## Ti2ZnN (P63/mmc)
r2SCAN meta-GGA results
ΔHf: -1.13 eV atom⁻¹

## CaGe(BO₃)₂ (R3̄)
r2SCAN meta-GGA results
ΔHf: -2.60 eV atom⁻¹

## Ti2Ni2In (P4/mbm)
r²SCAN+rVV10 results
ΔHf: -0.45 eV atom⁻¹

## FeSbF₆ (R3̄)
r²SCAN+U results
ΔHf: -2.47 eV atom⁻¹

## BaAg₂SnTe₄ (I222)
r²SCAN+rVV10 results
ΔHf: -0.63 eV atom⁻¹

## ThHg3 (Fm-3m)
r2SCAN meta-GGA results
ΔHf: -0.26 eV atom⁻¹

## HgIn2O4 (Fd-3m)
r2SCAN meta-GGA results
ΔHf: -1.42 eV atom⁻¹

## CaRh₂As₂ (I4/mmm)
r2SCAN meta-GGA results
ΔHf: -0.84 eV atom⁻¹

## Pb₂HgBr₆ (P3̄1m)
optB86b-vdW results
ΔHf: -0.69 eV atom⁻¹

## Na₂₀Sr₆P₃ (P3̄)
r2SCAN meta-GGA results
ΔHf: -0.32 eV atom⁻¹

## SrNiAl₂Si (I4mm)
r2SCAN meta-GGA results
ΔHf: -0.48 eV atom⁻¹

## Y₆Cu₃I₂₅ (Cm)
r²SCAN+rVV10 results
ΔHf: -1.13 eV atom⁻¹

## BaSi₂Se₅ (Fd3̄m)
r²SCAN+rVV10 results
ΔHf: -1.03 eV atom⁻¹

## Ac₂MgZrO₆ (R3̄)
r2SCAN meta-GGA results
ΔHf: -3.59 eV atom⁻¹

## BaSb₂Te₄ (P4/mmm)
r²SCAN+rVV10 results
ΔHf: -0.40 eV atom⁻¹

## RbCN (Pmmn)
r²SCAN+rVV10 results
ΔHf: -0.37 eV atom⁻¹
experiment: RbCN (Fm-3m): formation enthalpy -117 kJ/mol (298.15 K)

## ZrSn₂S₆ (P2₁/m)
r2SCAN meta-GGA results
ΔHf: -0.91 eV atom⁻¹

## Li₂CN₂ (I4/mmm)
HSE06+D3 results
ΔHf: -0.73 eV atom⁻¹

## CaInN (P4/nmm)
r²SCAN+rVV10 results
ΔHf: -0.73 eV atom⁻¹

## PbBr₂ (P6̄2m)
r²SCAN+rVV10 results
ΔHf: -1.03 eV atom⁻¹
experiment: PbBr2 (Pnma): formation enthalpy -278.7 kJ/mol (standard enthalpy quoted from a thermochemical table)

## Na₃OCl (Pm3̄m)
HSE06+D3 results
ΔHf: -1.65 eV atom⁻¹

## Lu₂RuCF₂ (Immm)
r2SCAN meta-GGA results
ΔHf: -2.19 eV atom⁻¹

## CrB-type ThRu
rev-vdW-DF2 results
ΔHf: -0.51 eV atom⁻¹
experiment: formation enthalpy -121.8 kJ/mol (orthorhombic, 298 K)

## PaCo₃B₂ (P6/mmm)
DFT (PBEsol) results
ΔHf: -0.60 eV atom⁻¹

## Rb₃Mo₂O₆F₃ (Cm)
r2SCAN meta-GGA results
ΔHf: -2.51 eV atom⁻¹

## Li₃SbO₄ (I4/mmm)
r2SCAN meta-GGA results
ΔHf: -1.97 eV atom⁻¹

## SrTl₂In₂ (I4/mmm)
DFT (PBEsol) results
ΔHf: -0.20 eV atom⁻¹

## TeI (Cm)
optB86b-vdW results
ΔHf: -0.07 eV atom⁻¹
experiment: TeI (α, P-1): formation enthalpy -7.95 kJ/mol (298.15 K, vapour pressure)

## LiPt₃Sn₂ (R3̄m)
r2SCAN meta-GGA results
ΔHf: -0.57 eV atom⁻¹

## BaPd₂Bi₂ (P4/nmm)
r²SCAN+rVV10 results
ΔHf: -0.70 eV atom⁻¹

## SrHI (P6̄m2)
r²SCAN+rVV10 results
ΔHf: -1.34 eV atom⁻¹

## Ba₄O₃(O₂) (Pm)
r2SCAN meta-GGA results
ΔHf: -2.52 eV atom⁻¹